We ran DFT-PBEsol on MgO [R-3m] and found that its calculated bandgap energy is 4.01 eV. When MgO (Fm-3m) is measured, the band gap is 7.83 eV.
We ran hybrid DFT (HSE06) on Ge2Si2Y [P-3m1] and found that its calculated bandgap energy is 0.00 eV.
When ordered Rb0.5Na0.5BeP [P4mm] is calculated with DD-RSH-CAM, the calculated bandgap energy is 1.64 eV.
We ran hybrid DFT (HSE06) on ordered RaBa1.5Sr0.5Se3 [Cm] and found that its calculated bandgap energy is 2.91 eV.
When AlAsIn2P2 [P3m1] (ε_biax = +1% in the (0001) plane) is calculated with RS-DDH, the calculated bandgap energy is 1.47 eV.
When NaTaN2 [I-42d] is calculated with MS-B86bl, the calculated bandgap energy is 3.02 eV.
When ordered Mg0.5Zn0.5O [P4/mmm] (ε = +1% along [110], all other strain components zero) is calculated with evGW0@r2SCAN, the calculated bandgap energy is 3.98 eV. As measured, Mg0.5Zn0.5O (alloy) has a band gap of 4.5 eV (film).
We ran GW (G0W0 from r2SCAN) on Sr2CuInO3Se [P4/nmm] and found that its calculated bandgap energy is 1.47 eV. In the lab, it shows a band gap of 1.88 eV (powder, diffuse reflectance).
When AsF6K [R-3] (-1.5% uniaxial strain parallel to [0001]) is calculated with DD-PBE0, the calculated bandgap energy is 12.41 eV.
We ran rSCAN on PdTe4Ti [P-3m1] and found that its calculated bandgap energy is 0.00 eV.
When ordered Cd0.25Hg0.25Zn0.5Te [Cm] (+1% uniaxial strain parallel to [100]) is calculated with optB86b-vdW, the calculated bandgap energy is 0.25 eV.
When Ag2CsF6Rh [R-3] is calculated with sX-LDA, the calculated bandgap energy is 4.27 eV.